Benchmark for B-type Tm2Si2O7

Volume: calculated: r2SCAN meta-GGA 11.51 Å³/atom | experiment: 11.70 Å³/atom (diffraction)